DFT results

Formula; Symmetry; Method; Result; lab value
inverse spinel CoGa2O4; Imma, No. 74; MS2; spin moment of Co 2.50 μB; -
orthorhombic Co2Si; -; HSEsol; spin moment of Co 1.56 μB; -
CCoO3; R-3c, No. 167; vdW-DF-cx; spin moment of Co 2.45 μB; -
Heusler Co2TiSn; Fm-3m; HSE06+D3; "spin moment of Co 1.48 μB; spin moment of Ti 0.49 μB"; ordered moment = 1.03 μB (for Co, Moment per Co)
CoGe3La; I4mm, No. 107; BLYP; spin moment of Co 0.00 μB; -
CoPt3; Pm-3m, No. 221; revTPSS; "spin moment of Co 2.09 μB; spin moment of Pt 0.27 μB"; ordered moment = 1.64 μB (Cu3Au type, for Co, atomically ordered), ordered moment = 0.26 μB (for Pt, polarized neutron diffraction)
perovskite CoF3K; -; rev-vdW-DF2; spin moment of Co 2.47 μB; ordered moment = 3.33 μB (powder, for Co, neutron diffraction)
CoPS3; C2/m, No. 12; revPBE+D3; spin moment of Co 0.73 μB; ordered moment = 3.4 μB (monoclinic layered van der Waals, for Co, neutron diffraction)
trirutile CoO6Sb2; -; PBE; spin moment of Co 2.49 μB; ordered moment = 3.3 μB (powder, for Co, neutron diffraction)
Heusler Co2TiAl; Fm-3m; LDA; spin moment of Co 0.32 μB; ordered moment = 0.35 μB (for Co)
cubic perovskite CoF3Rb; -; rev-vdW-DF2; spin moment of Co 2.49 μB; CoF3Rb (phase not stated): ordered moment = 3 μB (for Co, 4.2 K)
alpha-Co2O4Si; -; LAK; spin moment of Co 2.62 μB; ordered moment = 3.37 μB (olivine, single crystal, for Co, 2.5 K, Co2 site (x,1/4,z), total moment, single-crystal neutron diffraction)